DFT results

Experiment gives unstrained MoP (P-6m2) a volume of 14.35 Å³/atom (diffraction). According to PBEsol, molybdenum phosphide [P-6m2] (under biaxial strain of -3% in the (11-20) plane) has a V/N of 13.7 Å^3/atom.